{"formula": "double perovskite Cs2BiCuCl6", "xc": "DD-r2SCANH with spin-orbit coupling", "calculated bandgap [eV]": 2.22}
{"formula": "LaBS3", "sg": "Pna2_1", "xc": "HSEsol", "calculated E_g^dir [eV]": 3.38, "crystal density [g/cm3]": 4.00, "experiment": "band gap 2.9 eV (powder, diffuse reflectance)"}
{"formula": "K2O3(ClO4)", "sg": "Cmcm", "xc": "DFT (r2SCAN)", "remark": "the magnetic order is undecided", "net magnetization [μB/atom]": 0.10}
{"formula": "CuCd(OH)4", "sg": "P2_1", "xc": "r2SCAN+rVV10", "crystal density [g/cm3]": 4.68, "decomposition energy (negative if stable) [meV/atom]": 33, "cohesive energy E_c [eV per atom]": 3.66}